YZr3 (P4/mmm) was studied in HSE12, where its atomic volume equals 26 Å³/atom. Within PET-MAD-S 1.6 (machine-learned potential), AgCuCdSnSeS₃ (P1, No. 1) (biaxially strained by -1.5% in the (010) plane) is found to have an atomic volume of 23 Å³/atom. AuCu₂SbS₄ (I4̄2m, No. 121) was studied in HSE06, where its atomic volume equals 21 Å³/atom. Within LDA, ScNiAs (F4̄3m, No. 216) (biaxially strained by -1% in the (001) plane) is found to have an atomic volume of 15 Å³/atom. Within HSE06, LaYCdZn (P4mm, No. 99) is found to have an atomic volume of 27 Å³/atom. Within vdW-DF2, ScCu₂Si₂ (I4/mmm, No. 139) is found to have an atomic volume of 16 Å³/atom. Within r²SCAN, Heusler TiFe₂Sn (Fm3̄m, No. 225) (remark: doubtful: the run may have ended in a false, metastable or unconverged electronic or spin state) is found to have an atomic volume of 13 Å³/atom. Experiment gives TiFe2Sn (Fm-3m) a volume of 14.01 Å³/atom (diffraction). ordered Hf₀.₅Ti₀.₅Ag (P4mm, No. 99) was studied in r²SCAN-L, where its atomic volume equals 18 Å³/atom. Mn₅Fe (P6̄2m, No. 189) was studied in HISS, where its atomic volume equals 10 Å³/atom. Within SevenNet-l3i5 (machine-learned potential), Zr₂S (P3̄m1, No. 164) is found to have an atomic volume of 20 Å³/atom. NiAu₂Zn₃ (P4/mmm, No. 123) was studied in SevenNet-0 (machine-learned potential) (remark: doubtful: it relaxed to a cell whose proportions differ from the given one's by over 8%), where its atomic volume equals 15 Å³/atom. CsLiSe (P4/nmm, No. 129) was studied in LDA, where its atomic volume equals 27 Å³/atom. Within r²SCAN, open-framework Si (Si24) (Cmcm) (+1% biaxial strain in the (010) plane) is found to have an atomic volume of 22 Å³/atom. In experiments on unstrained Si (Fd-3m), the volume is 20.02 Å³/atom (298 K, diffraction). TaAu2 (I4/mmm) was studied in PBEsol, where its atomic volume equals 17 Å³/atom. Pt₄Au (R3̄m, No. 166) was studied in r²SCAN+D3(BJ)-ATM, where its atomic volume equals 16 Å³/atom. tilasite (CaMgAsO₄F) (at a pressure of 4 GPa) was studied in r²SCAN, where its atomic volume equals 12 Å³/atom. Experimentally, CaMgAsO4F (C2/c) at ambient pressure has a volume of 12.11 Å³/atom (diffraction). Ga₂SeTe₂ (Cc, No. 9) was studied in vdW-DF-cx, where its atomic volume equals 30 Å³/atom. Within optPBE-vdW, Zr₂ZnGe (P4/mmm, No. 123) is found to have an atomic volume of 19 Å³/atom. Within PBEsol, VWCN (R3̄m, No. 166) is found to have an atomic volume of 10 Å³/atom. Mn₄Ni₄BiSb₃ (P4̄3m, No. 215) was studied in PBEsol, where its atomic volume equals 17 Å³/atom. OsHBr₆ (C2/m, No. 12) was studied in r²SCAN+D3(BJ), where its atomic volume equals 27 Å³/atom. Within PBEsol, MgTaCu₂ (Fm3̄m, No. 225) is found to have an atomic volume of 14 Å³/atom. Hg₂InAlBr₄ (Cm, No. 8) was studied in r²SCAN, where its atomic volume equals 35 Å³/atom. alpha-calcium difluoride was studied in PBEsol, where its atomic volume equals 13 Å³/atom. Measurements on it find a volume of 13.59 Å³/atom (298 K, diffraction). rocksalt hafnium(III) nitride ([111] axis strained uniaxially by +2.4%) was studied in PBEsol+SOC, where its atomic volume equals 11 Å³/atom. When unstrained HfN (Fm-3m) is measured, the volume is 11.53 Å³/atom (diffraction). KZn₂InSe₄ (I222, No. 23) was studied in PET-OMat-S+D3(BJ) (machine-learned potential), where its atomic volume equals 27 Å³/atom. Au₆LiAgZn₄ (I4/mmm, No. 139) was studied in PET-OMAD-S (machine-learned potential) (remark: doubtful: it relaxed to a cell whose proportions differ from the given one's by over 8%), where its atomic volume equals 15 Å³/atom. CuIn₂ (R3̄m, No. 166) was studied in HSE06, where its atomic volume equals 21 Å³/atom. RbAsS₂ (Cc, No. 9) (biaxially strained by +1% in the (010) plane) was studied in SCAN+rVV10, where its atomic volume equals 31 Å³/atom. Within PET-OMAD-S (machine-learned potential), LaCu2Al3 (P6/mmm) is found to have an atomic volume of 17 Å³/atom. La₂Ag₆AlGa₃ (P6̄m2, No. 187) was studied in vdW-DF-cx, where its atomic volume equals 20 Å³/atom. Heusler ZrAu₂In (Fm3̄m, No. 225) was studied in SCAN, where its atomic volume equals 19 Å³/atom. In the lab, it shows a volume of 19.05 Å³/atom (diffraction).